Q: What does HSE06+D3(BJ) give for ZrVS4 in No. 10?
A: The mean atomic volume is 19.1 A^3/atom.

Q: What does GGA-PBEsol give for TiTaMoAl in No. 47 (remark: doubtful: it relaxed to a cell whose proportions differ from the given one's by over 8%)?
A: The mean atomic volume is 15.9 A^3/atom.

Q: What does LDA give for InYO2 in P63/mmc?
A: The calculated bandgap energy is 0.00 eV.

Q: What does HSE give for MgYSiGe2 in No. 156 (remark: without LO-TO splitting)?
A: The highest optical phonon frequency at Γ is 301 cm^-1.

Q: What does AM05 give for Cs2AgCl7 in No. 139?
A: The calculated minimum direct band gap is 0.906 eV.

Task: estimate the HISS result for NbAs in P4/nmm (on the lattice of HfAs).
Answer: DOS near EF (about ±0.2 eV) 0.566 states/eV per atom and Fermi-surface average of vF 5.425 10⁵ m/s

Q: What does LDA (VWN) give for dimagnesium iron hexahydride (Mg2FeH6) in No. 225 (remark: doubtful)?
A: The harmonic average of the effective mass of holes over crystal directions is 6.816 m_0.

Task: estimate the LDA result for Mg2ScGe in No. 123.
Answer: mean atomic volume 18.6 A^3/atom

Q: What does r²SCAN give for Ga2AlIn2Sb5 in No. 160 (remark: without LO-TO splitting)?
A: The highest optical phonon frequency at Γ is 319 cm^-1.

Q: What does vdW-DF2 give for WV5N3 in No. 156?
A: The heat of formation is -0.62 eV per atom.

Task: estimate the HSE result for Y2MgAl in No. 123.
Answer: c13 43.38 GPa, c33 74.56 GPa, c44 62.14 GPa, Poisson's ratio (Voigt–Reuss–Hill average) 0.221, polycrystalline longitudinal sound velocity 5.256 km s⁻¹ and transverse sound velocity vt of the polycrystalline aggregate 3.144 km s⁻¹

Task: estimate the r2SCAN+SOC result for VTi2SiC4 in No. 156.
Answer: mean atomic volume 11.9 A^3/atom

Task: estimate the PET-OMAD-S+D3(BJ) (machine-learned potential) result for FeOCl-type zirconium chloronitride.
Answer: mean atomic volume 18.4 A^3/atom
Experimentally, ZrNCl (R-3m) has a volume of 17.29 Å³/atom (diffraction).

Q: What does HSE give for Mg3TiAg4 in No. 123?
A: The mean atomic volume is 18.1 A^3/atom.

Q: What does MS2 give for NbNi3 in No. 221?
A: The mean atomic volume is 12.1 A^3/atom.
In the lab, NbNi3 (Pmmn) shows a volume of 12.32 Å³/atom (diffraction).

Q: What does LDA give for ordered Sc0.5In0.5N in No. 65?
A: The average electron effective mass is 0.22 m_0.

Q: What does HSE06+D3(BJ) give for 1T-HfSe2 in P-3m1 (+3.6% shear strain between [1-100] and [11-20])?
A: The calculated minimum direct band gap is 1.957 eV.
When unstrained HfSe2 (1T, P-3m1) is measured, the smallest direct gap is 2.02 eV (reflectivity).

Task: estimate the LDA result for Ti4CoPd in No. 65.
Answer: DOS near EF (about ±0.2 eV) 0.797 states/eV per atom

Q: What does LDA give for VBiO5 in No. 15 (ε_biax = +0.75% in the (001) plane)?
A: The calculated bandgap energy is 0.77 eV.

Task: estimate the HSE result for MoW2N6 in No. 21.
Answer: calculated bandgap energy 1.34 eV

Q: What does vdW-DF2 give for Hf4N4AtBr3 in Fmm2?
A: The mean atomic volume is 24.1 A^3/atom.

Q: What does HSE give for strontium carbonate (SrCO3) in No. 160 (biaxially strained by -2.25% in the (11-20) plane, cell otherwise fixed)?
A: The mean nearest-neighbour (NN) spacing is 1.528 Å, the minimum distance from Sr to its nearest neighbors is 2.516 Å and the longest center-to-vertex distance in the Sr coordination polyhedron is 2.720 Å.

Task: estimate the HSE result for Sn2Ge7Si in Cm.
Answer: heat of formation 0.04 eV per atom

Q: What does r²SCAN give for Ti2VSi3 in No. 38 (at 4 GPa)?
A: The a is 3.541 Å, the lattice parameter b is 3.716 Å, the c-axis length is 12.32 Å, the density is 4.730 g/cm³, the mean nearest-neighbour (NN) spacing is 2.571 Å and the minimum distance from Ti to its nearest neighbors is 2.567 Å.

Q: What does GGA-PBEsol give for Zr2GeSnO8 in No. 82 (remark: without LO-TO splitting)?
A: The highest optical phonon frequency at Γ is 736 cm^-1.

Task: estimate the GGA-PBEsol result for CdSn4S5 in No. 166 (remark: doubtful: differences from other cells or methods may come from unequal k-meshes, smearings or other settings).
Answer: frequency of the lowest Γ-point optical mode (negative values denote imaginary frequencies) 42.46 cm^-1

Q: What does PET-MAD-S 1.6 (machine-learned potential) give for Ba2SrIn2AsP3 in No. 8?
A: The isotropic shear modulus μ (Hill approximation) is 23.60 GPa, the Young's modulus E in the Hill approximation is 59.60 GPa, the largest normal-mode wavenumber at the simulation cell's Brillouin-zone center is 301.9 cm^-1, the energy of mixing ΔE_mix (reference states: Ba2SrIn2As4 and Ba2SrIn2P4, both in space group C2/m) is 4.849 meV atom⁻¹, the Poisson's ratio (Voigt–Reuss–Hill average) is 0.263 and the polycrystalline longitudinal sound velocity is 3.878 km s⁻¹.

Q: What does GGA-PBEsol give for ordered Mg0.75Cd0.25O in No. 47?
A: The frequency of the lowest Γ-point optical mode (negative values denote imaginary frequencies) is 115.2 cm^-1, the directionally averaged lattice thermal conductivity κL at 300 K is 7.923 W/m·K and the isotropic average of the lattice thermal conductivity tensor at 300 K in the absence of isotopic disorder is 8.055 W/m·K.

Q: What does r²SCAN give for Li2ScBS4 in I-4 (remark: without LO-TO splitting)?
A: The highest optical phonon frequency at Γ is 583 cm^-1.

Task: estimate the PBEsol+DMFT result for Sc2Co3Ga in No. 166.
Answer: highest long-lived on-site d-electron moment in the paramagnetic (PM) phase 0.292 μ_B, maximum instantaneous local moment of a d shell 1.451 μ_B and quasiparticle mass enhancement 1/Z 1.418

Task: estimate the r²SCAN result for Zn3Ta2O8 in No. 64.
Answer: average electron effective mass 0.47 m_0

Q: What does r²SCAN give for B2 PdIn?
A: The mean atomic volume is 17.5 A^3/atom.